Simulation summary

At the r2SCAN level, the Ni_Pt defect (next to 5 Ag and 3 Pt) in orthorhombic Sr2Pt5Ag5 (space group No. 47) (1 out of 10) shows a cell parameter a of 4.502 Å, a unit-cell edge length b of 5.467 Å, a c lattice constant of 9.546 Å, a mean distance between the dopant and its 8 nearest neighbours of 2.671 Å and a relative variation of the volume per atom of -1.162 %.
According to r2SCAN, hexagonal CrIr (space group No. 187) has a cell parameter a of 2.665 Å and a c lattice constant of 4.188 Å.
According to r2SCAN, orthorhombic RuCoAl2 (space group No. 25) has a cell parameter a of 2.922 Å, a unit-cell edge length b of 5.822 Å and a c lattice constant of 8.708 Å.
According to HSE06, celestine (SrSO4) (space group Pnma) has a cell parameter a of 8.376 Å, a unit-cell edge length b of 5.413 Å and a c lattice constant of 6.906 Å. In experiments on it, a = 8.377, b = 5.35, c = 6.873 Å (diffraction, on the paper's own axes).
According to r2SCAN, monoclinic Na2BiInSe4 (space group No. 10) has a cell parameter a of 7.121 Å, a unit-cell edge length b of 4.098 Å and a c lattice constant of 7.400 Å.
According to r2SCAN, monoclinic SrAl (space group No. 12) has a cell parameter a of 7.801 Å, a unit-cell edge length b of 4.503 Å, a c lattice constant of 8.854 Å, a mass density of 2.560 g/cm^3, a mean nearest-neighbour distance of 3.026 Å and an average distance between Al and its 3 nearest neighbours of 2.600 Å. When SrAl (phase not stated) is measured, the density is 2.782 g/cm³ (X-ray density).
According to r2SCAN, the Pb_In defect in rhombohedral Li2AgInCl6 (space group No. 146) (1 out of 4) has a cell parameter a of 6.546 Å, a c lattice constant of 18.05 Å, a mean distance between the dopant and its 6 nearest neighbours of 2.829 Å and a relative variation of the volume per atom of 2.531 %.
At the r2SCAN level, tetragonal CeRu2P2 (space group No. 139) shows a cell parameter a of 4.055 Å and a c lattice constant of 9.741 Å. In experiments on it, a = 4.042, c = 10.134 Å.
At the r2SCAN level, Fe4Co3 (space group I4/mmm) shows a cell parameter a of 2.836 Å, a c lattice constant of 19.98 Å, a mass density of 8.271 g/cm^3, a mean nearest-neighbour distance of 2.453 Å and a min. internuclear distance of 2.451 Å.
According to r2SCAN, hexagonal Pd2Ag7 (space group No. 189) has a cell parameter a of 7.868 Å, a c lattice constant of 2.840 Å, a mass density of 10.56 g/cm^3, a mean nearest-neighbour distance of 2.773 Å and an average distance between Pd and its 11 nearest neighbours of 2.835 Å.
According to r2SCAN, orthorhombic CdZn3S3Se (space group No. 25) has a cell parameter a of 3.930 Å, a unit-cell edge length b of 3.931 Å and a c lattice constant of 11.24 Å.
At the r2SCAN level, the As_Se defect (next to 1 Cd and 3 Mg) in orthorhombic Mg2Cd3SSe4 (space group No. 44) (1 out of 12) shows a cell parameter a of 4.282 Å, a unit-cell edge length b of 21.35 Å, a c lattice constant of 5.939 Å, a mean distance between the dopant and its 4 nearest neighbours of 2.627 Å and a relative variation of the volume per atom of 0.261 %.
According to r2SCAN, the Sn_Au defect in tetragonal Nb3Au2 (space group No. 139) (1 out of 10) has a cell parameter a of 3.411 Å, a c lattice constant of 15.35 Å, a mean distance between the dopant and its 14 nearest neighbours of 3.080 Å and a relative variation of the volume per atom of 0.950 %.
At the r2SCAN level, the Hf_In defect (site 2 of 4) in triclinic In4AlAs3Sb2 (space group No. 1) (1 out of 12) shows a cell parameter a of 4.342 Å, a unit-cell edge length b of 6.211 Å, a c lattice constant of 11.70 Å, a mean distance between the dopant and its 4 nearest neighbours of 2.736 Å and a relative variation of the volume per atom of 0.265 %.
At the HSE06 level, the Zn_Cd defect (site 1 of 3) in rhombohedral Cd3Hg2S2Se3 (space group No. 160) (16.7% Zn doping) shows a cell parameter a of 4.249 Å, a c lattice constant of 52.12 Å, a mean distance between the dopant and its 4 nearest neighbours of 2.531 Å and a relative variation of the volume per atom of -2.109 %.
At the r2SCAN level, orthorhombic MgPd6Zn5 (space group No. 65) shows a cell parameter a of 4.115 Å, a unit-cell edge length b of 12.38 Å and a c lattice constant of 6.668 Å.
According to r2SCAN, the Rb_Ba defect in rock salt BaPo (1 out of 16) has a cell parameter a of 7.213 Å, a mean distance between the dopant and its 6 nearest neighbours of 3.687 Å and a relative variation of the volume per atom of 0.447 %.
At the r2SCAN level, the Al_Ge defect (site 2 of 6) in monoclinic ordered Sn0.3Ge0.6Si0.1 (space group No. 8) (1 out of 18) shows a cell parameter a of 13.87 Å, a unit-cell edge length b of 4.188 Å, a c lattice constant of 10.29 Å, a mean distance between the dopant and its 4 nearest neighbours of 2.491 Å and a relative variation of the volume per atom of 0.195 %.
At the r2SCAN level, the Si_Ga defect (site 2 of 3) in tetragonal InGa2As3 (space group No. 115) (1 out of 8) shows a cell parameter a of 4.128 Å, a c lattice constant of 17.34 Å, a mean distance between the dopant and its 4 nearest neighbours of 2.411 Å and a relative variation of the volume per atom of 0.202 %.
At the r2SCAN level, the Sb_Zn defect in cubic ordered ZnSe0.25Te0.75 (space group No. 215) (1 out of 16) shows a cell parameter a of 6.054 Å, a mean distance between the dopant and its 4 nearest neighbours of 2.973 Å and a relative variation of the volume per atom of 2.504 %.
At the r2SCAN level, Y2HfP3 (space group P-3m1) shows a cell parameter a of 3.886 Å and a c lattice constant of 9.601 Å.
At the r2SCAN level, the As_V defect in zircon-type YVO4 (1 out of 8) shows a cell parameter a of 7.121 Å, a c lattice constant of 6.287 Å, a mean distance between the dopant and its 4 nearest neighbours of 1.687 Å and a relative variation of the volume per atom of -0.181 %.
At the PBEsol level, a (110)-oriented slab of Y5Te (thickness t ≈ 13 Å) shows a cell parameter a of 5.345 Å, a unit-cell edge length b of 12.34 Å, a mean nearest-neighbour distance of 3.231 Å and a vertical distance between the top and bottom atoms of 11.24 Å.
At the r2SCAN level, the Zr_Sc defect in tetragonal Sc2NiAl8 (space group No. 123) (1 out of 8) shows a cell parameter a of 4.110 Å, a c lattice constant of 10.69 Å, a mean distance between the dopant and its 12 nearest neighbours of 2.896 Å and a relative variation of the volume per atom of 0.000 %.
According to PBEsol, the Cd_Ag defect (site 1 of 3) in trigonal Ti2Co5Ag3 (space group No. 156) (11.1% Cd doping) has a cell parameter a of 2.657 Å, a c lattice constant of 22.16 Å, a mean distance between the dopant and its 12 nearest neighbours of 2.710 Å and a relative variation of the volume per atom of 0.521 %.
At the r2SCAN level, tetragonal Zr5TaGe4 (space group No. 83) shows a cell parameter a of 7.083 Å, a c lattice constant of 3.773 Å, a mass density of 8.136 g/cm^3, a mean nearest-neighbour distance of 2.688 Å and an average distance between Zr and its 4 nearest neighbours of 2.789 Å.
According to r2SCAN, tetragonal In2Al5Sb7 (space group No. 119) has a cell parameter a of 4.439 Å and a c lattice constant of 44.03 Å.
According to r2SCAN, tetragonal Ba2GeBi5 (space group No. 107) has a cell parameter a of 7.092 Å and a c lattice constant of 10.91 Å.
At the r2SCAN level, the Cu_Mg defect in orthorhombic MgLa2O4 (space group No. 64) (1 out of 4) shows a cell parameter a of 5.466 Å, a unit-cell edge length b of 12.64 Å, a c lattice constant of 5.570 Å, a mean distance between the dopant and its 4 nearest neighbours of 1.930 Å and a relative variation of the volume per atom of 0.037 %.
According to PBEsol, monoclinic Ti6CoCu5 (space group No. 12) has a cell parameter a of 8.553 Å, a unit-cell edge length b of 6.121 Å, a c lattice constant of 6.654 Å, a mass density of 6.690 g/cm^3, a mean nearest-neighbour distance of 2.552 Å and a lattice parameter β (conventional cell) of 108.9 degrees.
At the r2SCAN level, rhombohedral Pt4CuAl7 (space group No. 160) shows a cell parameter a of 4.155 Å and a c lattice constant of 40.83 Å.
According to r2SCAN, the Zn_Si defect (5-fold site) in CaBe2Ge2-type YIr2Si2 (25% Zn doping) has a cell parameter a of 4.182 Å, a c lattice constant of 9.735 Å, a mean distance between the dopant and its 5 nearest neighbours of 2.510 Å and a relative variation of the volume per atom of 2.478 %.